Ba<sub>3</sub>Ru<sub>2</sub>O<sub>7</sub> (space group I4/mmm, #139)
functional: DFT (PBEsol)
remark: doubtful
largest on-site spin moment: 1.197 Bohr magnetons

SnO<sub>2</sub> (space group P6<sub>2</sub>22, #180)
functional: r2SCANh
theoretical band gap E<sub>g</sub>: 3.52 eV
experimental value: SnO2 (rutile, P42/mnm): band gap 3.54 eV (298 K, direct)

ordered ZnSe<sub>0.75</sub>Te<sub>0.25</sub> (space group Cm, #8)
functional: MACE-MPA-0+D3(BJ) (machine-learned potential)
lowest zone-center optical phonon frequency (negative if imaginary): 43.25 cm⁻¹

LiAlNb2O6 (space group Pmm2)
functional: DFT (PBEsol)
ΔE<sub>f</sub>: -2.45 eV atom⁻¹

La<sub>2</sub>CrN<sub>2</sub>O<sub>2</sub> (space group P-6m2, #187), under 3 GPa pressure
functional: MS2
volume per atom: 14.4 Å3/atom

Fe<sub>2</sub>CoPtNi<sub>4</sub> (space group Pmm2, #25), under uniaxial strain of +4.5% in the [010] direction
functional: DFT (PBEsol)
lattice parameter along the a axis: 3.514 Å
lattice constant b: 3.768 Å
unit cell dimension c: 6.918 Å
mass density: 10.88 g/cm³
avg. NN distance r<sub>NN</sub>: 2.435 Å
d<sub>min</sub>(Pt–first shell): 2.525 Å

ilmenite NaSbO3 (space group R-3)
functional: DFT-LDA
volume per atom: 12.8 Å3/atom
experimental value: volume 12.92 Å³/atom (diffraction)

SnBi<sub>4</sub>Te<sub>7</sub> (space group P-3m1, #164)
functional: HSE06@PBE
remark: doubtful: the step to a band edge, which was taken from another method's bands, may not hold here
theoretical band gap E<sub>g</sub>: 0.56 eV

ordered Cd<sub>0.75</sub>Zn<sub>0.25</sub>S (space group P-43m, #215)
functional: PBE+D3
remark: without LO-TO splitting
highest-frequency Γ mode without LO–TO splitting: 310 cm⁻¹

Co<sub>2</sub>PtPd (space group P4mm, #99)
functional: EAM (force field)
lowest zone-center optical phonon frequency (negative if imaginary): 37.56 cm⁻¹

Ti2NbC2N (space group I4mm), -1.5% uniaxial strain along [100]
functional: DFT (PBEsol)
unit cell dimension c: 12.99 Å
mass density: 6.245 g/cm³
avg. NN distance r<sub>NN</sub>: 2.115 Å
d<sub>min</sub>(N–first shell): 2.103 Å
longest center-to-vertex distance in the N coordination polyhedron: 2.220 Å
mean transverse normal strain: 0.352 %

TiNbO<sub>4</sub> (space group P2<sub>1</sub>, #4)
functional: MACE-MPA-0 (machine-learned potential)
ΔE<sub>f</sub>: -2.86 eV atom⁻¹

pre-perovskite PbTiO<sub>3</sub> (space group I4/m, #87)
functional: DFT (PBEsol)
volume per atom: 14.4 Å3/atom
experimental value: volume 14.65 Å³/atom (293 K, diffraction)

cubic perovskite KNbO<sub>3</sub>
functional: GW (G0W0 from PBE)
theoretical band gap E<sub>g</sub>: 2.40 eV

HfGeS<sub>3</sub>Se (space group P3m1, #156)
functional: PET-MAD-S 1.6+D3(BJ) (machine-learned potential)
second-order elastic constant C<sub>44</sub>: 7.89 GPa

SnHfO<sub>4</sub> (space group Cmmm, #65)
functional: DFT (PBE)
volume per atom: 12.7 Å3/atom

Sn3C3Si2 (space group P3m1)
functional: DFT (PBEsol)
ΔE<sub>f</sub>: 0.74 eV atom⁻¹

Mg2CdZn3O6 (space group P3m1)
functional: mBJ
hole effective mass (harmonic mean over directions): 1.359 mₑ

Ge<sub>3</sub>C<sub>2</sub> (space group Imm2, #44), under 4 GPa pressure
functional: r2SCAN+rVV10
DOS within ~0.2 eV of E<sub>F</sub>: 0.130 states/eV per atom

IrRhAl2 (space group P4/mmm)
functional: DFT-LDA
remark: without LO-TO splitting
highest-frequency Γ mode without LO–TO splitting: 439 cm⁻¹

wurtzite ZnS (space group P63mc), started as wurtzite
functional: rev-vdW-DF2
theoretical band gap E<sub>g</sub>: 2.03 eV
experimental value: band gap 3.91 eV (2H, 2 K, gap at Gamma)

SnGeSi<sub>2</sub>O<sub>8</sub> (space group C2, #5), +2.4% biaxial (100) strain at constant perpendicular cell length
functional: DFT (PBE)
theoretical E<sub>g</sub> (direct): 3.305 eV

TiSiC2 (space group P3m1), on the lattice of ZrSiC2
functional: GW (G0W0 from PBE)
theoretical E<sub>g</sub> (direct): 1.484 eV

OsIrS4 (space group P2/m), at 1.5 GPa
functional: rVV10
DOS within ~0.2 eV of E<sub>F</sub>: 0.887 states/eV per atom